Simulation summary

* Mn2B3 (Cmcm): r2SCAN+DMFT at 600 K with a fixed double counting, paramagnetic, from the conductivity under 0.5 eV plasma energy of the conductivity under 0.5 eV by DMFT 4.03 eV
* C2GaGeV4 (P-6m2, #187): r²SCAN plasma energy in r2SCAN 3.66 eV, resistivity at 300 K of a square wire 8 nm wide in r2SCAN 25.5 μΩ cm, phonon-limited resistivity at 77 K by Ziman's formula in r2SCAN 1.85 μΩ cm, Drude lifetime of the electrons at 300 K in r2SCAN 17.3 fs, rise of the phonon-limited resistivity with temperature at 300 K 0.436 % per K, ratio of the highest to the lowest resistivity by direction in r2SCAN 3.40
* CaZr(BO3)2 (R-3): HSE06 lattice thermal conductivity along a at 300 K by the Boltzmann equation in HSE06 7.72 W/(m K), lattice thermal conductivity along b at 300 K by the Boltzmann equation in HSE06 7.72 W/(m K), lattice thermal conductivity along c at 300 K by the Boltzmann equation in HSE06 4.84 W/(m K), free path beyond which half of the heat is carried at 300 K by the Boltzmann equation in HSE06 22.9 nm, mean lattice thermal conductivity with one isotope of each element at 300 K by the Boltzmann equation in HSE06 6.92 W/(m K), share of the heat-carrying phonons' scattering that is by four-phonon collisions at 300 K by the Boltzmann equation in HSE06 5.3 %
* V8Tc (I4/mmm): r²SCAN formation energy -0.14 eV per atom
* Nd4O13Si3Sr (P6_3, #173): r²SCAN lattice thermal conductivity in its best direction at 300 K by the Boltzmann equation in r2SCAN 1.90 W/(m K)
* AlFeSi (P4mm, #99): r²SCAN magnetic moment 0.00 μB per atom
* Cd3MnTe4 (Pmm2), (010) surface: r2SCAN+rVV10 surface energy 0.38 J/m²
* As2O6Sr (P-31m, #162): DD-r2SCANH with spin-orbit coupling calculated band gap 7.21 eV
* Hg2BeTe3 (Cmc21), temperature: 300, mass of: Hg, mass: 112.4: Boltzmann equation in r2SCAN, with Hg's mass set to 112.4 mean lattice thermal conductivity at 300 K by the Boltzmann equation in r2SCAN, with one element's mass changed 1.05 W/(m K), lattice thermal conductivity in its best direction at 300 K by the Boltzmann equation in r2SCAN, with one element's mass changed 1.17 W/(m K), lattice thermal conductivity in its worst direction at 300 K by the Boltzmann equation in r2SCAN, with one element's mass changed 0.93 W/(m K), ratio of the best direction's lattice thermal conductivity to the worst's at 300 K by the Boltzmann equation in r2SCAN, with one element's mass changed 1.26, mean lattice thermal conductivity with one isotope of each element at 300 K by the Boltzmann equation in r2SCAN, with one element's mass changed 1.06 W/(m K), mean width of the phonons, as a share of their frequency, at 300 K by the Boltzmann equation in r2SCAN, with one element's mass changed 4.35 %
* Pb2MgWO6 (PMW) (Fm-3m, #225): r2SCAN, of the electrons alone, at long wavelengths birefringence 0.000, refractive index 2.437
* Ba3Lu2O6 (I4/mmm), (101) surface: GGA-PBEsol surface energy 0.69 J/m²
* ZnBe3Te4 (P-43m): r2SCAN+rVV10 lattice thermal conductivity in its best direction at 300 K by the Boltzmann equation in r2SCAN 26.14 W/(m K)
* Al4C4Hf (P-3m1, #164), gap: HSE06: Meep, on r2SCAN mask's difference in best focus between two pitches 5.7 nm, contrast of the mask's dense lines 98.1 %
* Cu2GeMgTe4 (I-42m, #121): HSE06 lattice thermal conductivity in its best direction at 300 K by the Boltzmann equation in HSE06 6.03 W/(m K)
* CuGd3O6 (R-3, #148), temperature: 300: Boltzmann equation in r2SCAN+U mean width of the phonons, as a share of their frequency, at 300 K by the Boltzmann equation in r2SCAN+U 2.00 %, share of the lattice thermal conductivity that is tunnelling between modes at 300 K by the Boltzmann equation in r2SCAN+U 6.00 %
* O8Sr3Ta2 (I4_1/a, #88): r²SCAN shear modulus 52 GPa, Young's modulus 135 GPa
* Ag3P11 (Cm, #8): r²SCAN volume 20.5 Å³ per atom; vs experiment: volume = 20.31 Å³/atom (diffraction)
* MnU (111) surface (Fd-3m, #227): GGA-PBEsol work function 2.67 eV
* HfO2 (hafnium(IV) oxide) (P-3m1, #164): r²SCAN magnetic moment 0.00 μB per atom
* 2H-WS2 (P63/mmc), carriers: both: PBEsol, with the gap widened to HSE06's electronic permittivity with the gap widened to HSE06's 10.1, static permittivity with the gap widened to HSE06's 10.1
* C3GaTi4 MAX phase, spin-orbit: if heavy: r²SCAN resistivity at 300 K of a square wire 8 nm wide in r2SCAN, with any correction for spin-orbit coupling 30.2 μΩ cm
* Bi4O7 (P-1, #2): r2SCAN+rVV10 density 9.32 g/cm³, energy above competing phases -9 meV/atom, cohesive energy 4.00 eV/atom
* Co9EuSi2 (I4_1/amd, #141): r2SCAN+DMFT at 600 K with a fixed double counting and no 4f levels on divalent Eu solar absorptance of a flat surface by DMFT 34.4 %, reflectance at 5000 nm by DMFT 86 %, plasma energy of the conductivity under 0.5 eV by DMFT 4.58 eV
* Co5Ti (Cmmm, #65): r²SCAN largest atomic moment 1.80 μB, magnetisation 1.17 T, size of the spin polarisation at Fermi level 49 %, lead of parallel spins over the best other order 135 meV per magnetic atom
* Cu7Zr2 (C2/m, #12): r²SCAN density 8.42 g/cm³, energy above competing phases 6 meV/atom, cohesive energy 4.46 eV/atom, states at Fermi level 0.64 per eV per atom
* Ce3O6V (P2_1/c, #14): r2SCAN+U formation energy -3.39 eV per atom
* CuRh3 (I4/mmm, #139): r2SCAN with the coupling to phonons Sommerfeld coefficient γ in r2SCAN, with any correction for spin-orbit coupling 15.39 mJ/(mol K²)
* ScSe3Sm (Pnma, #62), temperature: 300, grain: 50: r²SCAN lattice thermal conductivity along c at 300 K by the Boltzmann equation in r2SCAN 1.32 W/(m K), share of the lattice thermal conductivity in r2SCAN at 300 K that is left in grains of 50 nm 74.5 %
* hexagonal Mn5Si3 (P6_3/mcm, #193): r²SCAN magnetic moment 1.75 μB per atom
* BaRh2Si9 (C2/c): HSE06 formation energy -0.46 eV per atom
* MgHg2Se2S (Cmc21): AMSET without the carriers' screening of phonons (r2SCAN's bands fitted to HSE06's, with spin-orbit coupling) share of polar phonons in the pure crystal's scattering of holes at 900 K 96 %, ratio of the best axis's peak power factor with holes at 900 K by AMSET to the worst axis's at that doping 2.8, peak power factor with holes at 900 K by AMSET along the best axis 10.6 μW/(cm K²), conductivity with 10¹⁹ holes per cm³ at 900 K by AMSET 4 S/cm, mobility with 10¹⁹ holes per cm³ at 900 K by AMSET 3 cm²/(V s)
* kesterite-type copper magnesium tin sulfide, temperature: 300: r2SCAN+rVV10 lattice thermal conductivity in its best direction at 300 K by the Boltzmann equation in r2SCAN 6.95 W/(m K), mean lattice thermal conductivity with one isotope of each element at 300 K by the Boltzmann equation in r2SCAN 6.82 W/(m K), share of the heat-carrying phonons' scattering that is by four-phonon collisions at 300 K by the Boltzmann equation in r2SCAN 17.9 %, free path beyond which half of the heat is carried at 300 K by the Boltzmann equation in r2SCAN 164.4 nm, lattice thermal conductivity along a at 300 K by the Boltzmann equation in r2SCAN 6.95 W/(m K), lattice thermal conductivity along b at 300 K by the Boltzmann equation in r2SCAN 6.95 W/(m K)